Cs₂NbBr₂I₄ in I4/mmm by DFT (PBEsol) -> density of states within about 0.4 eV of the Fermi level 0.750 states/eV per atom
phenacite-type germanium nitride, (0001) surface plane, 7.7 Å thick by HSE06 hybrid DFT -> mean distance to the nearest neighbour 1.783 Å, distance between the film's outermost nuclei 6.802 Å, shortest distance between two atoms 1.706 Å
Fe₂AlGe in Fm3̄m by DFT (PBEsol) -> lattice constant a 5.655 Å
Mg₂Pb₄S₃Se₃ in P1, Cl_S defect (site 2 of 3), 1/6 substitution by GAM (remark: doubtful: it includes the strain energy of another functional's geometry) -> substitution energy -0.27 eV
α-iron(II) sulfate, Fe_S⁰ defect, 36-atom host supercell by HSE06 hybrid DFT -> net spin moment of the cell 32 μB, largest spin moment on one atom 3.981 μB
Na2Tl3Br5 in C2/m by HSE06 hybrid DFT -> calculated band gap 3.49 eV
Ca5Pd2Ge in Fmmm, neutral Ca vacancy (site 1 of 3), 32-atom cell by HSE06 hybrid DFT -> density of states within about 0.4 eV of the Fermi level 0.406 states/eV per atom
In₄S₂Se₃Te, Te_S⁰ defect (site 1 of 2) in a sheet, 20-site supercell, all Δμ = 0 relative to the elemental phases by PBEsol+D3(BJ) (remark: doubtful: it includes the strain energy of another functional's geometry) -> formation energy 0.82 eV
scheelite-type strontium molybdate in I4₁/a, H_O defect, dopant: H, 12.5% by optB86b-vdW -> calculated widest gap near the Fermi level 2.902 eV, calculated gap between filled and empty levels 0.457 eV
CaYIr4 in F-43m, neutral H interstitial, 24-atom cell, from the pure elements by DFT (PBEsol) -> formation energy 0.13 eV
scheelite-type LuVO4 in I41/a, Sr substituting for Lu, 1 in 4 by DD-r2SCANH -> calculated widest gap near the Fermi level 3.496 eV, calculated gap between filled and empty levels 0.864 eV, net spin moment of the cell 1 μB, largest spin moment on one atom 0.342 μB [experiment: undoped LuVO4 (I41/amd): band gap = 3.76 eV (optical absorption)]
La₂Pd₃AuAs₄ in P4̄m2, Oᵢ⁰ defect, 30-atom host supercell by r2SCAN meta-GGA -> density of states within about 0.4 eV of the Fermi level 0.325 states/eV per atom
In₃GaTe₂Se₂, isolated sheet by r2SCAN meta-GGA -> mean distance to the nearest neighbour 2.652 Å, height between the outermost atoms 5.585 Å, lattice constant a 4.116 Å, lattice constant b 7.125 Å, mean distance from Se to its 3 nearest neighbours 2.622 Å, mean distance from Te to its 3 nearest neighbours 2.802 Å
Ru₁₀CuRh₅Pt₄ in P3m1, large pair separation by r2SCAN meta-GGA (remark: doubtful) -> interaction energy of the pair (negative for attraction) -0.002 eV
SbSeCl in P63mc, Te substituting for Se, 1 in 18 by r2SCAN+D3(BJ) -> substitution energy 0.22 eV
TlCuF₃ in I4/mcm, (100) surface plane, 5.9 Å thick by HSE12s (remark: doubtful: it includes the strain energy of another functional's geometry) -> surface energy 0.19 J/m²
CuZnCr₄S₈ in I4̄m2 by BLYP -> density of states within about 0.4 eV of the Fermi level 0.313 states/eV per atom, spin polarisation near the Fermi level 87.17 %, largest spin moment on one atom 2.834 μB
CaIr₂B₂ in Fddd, (010) surface plane, 6.9 Å thick by HSE06 hybrid DFT -> work function 4.39 eV
FeCo₂Ni₂ in R3m, (112̄0) surface plane, 3.7 Å thick by DFT-LDA (remark: doubtful) -> spin polarisation near the Fermi level -78.04 %
niobium gallium carbide in R3̄m, (112̄0) surface plane, 4.7 Å thick by r2SCAN+D3(BJ)-ATM (remark: doubtful: it includes the strain energy of another functional's geometry) -> surface energy 2.62 J/m²
Rh7In3 in C2/m by DFT (PBEsol) -> elastic Debye temperature 339.7 K
Cs₄RhO₄ in I4/m, F_O defect, 1/16 substitution by DFT (PBEsol) (remark: not the ground state) -> calculated gap between filled and empty levels 0.028 eV
NbMoSi in Pnma, (001) surface plane, 8.0 Å thick by r2SCAN+rVV10 -> surface energy 2.81 J/m²
BaZn₂Al in R3̄m, (112̄0) surface plane, 4.4 Å thick by HSE06 hybrid DFT -> density of states within about 0.2 eV of the Fermi level 0.377 states/eV per atom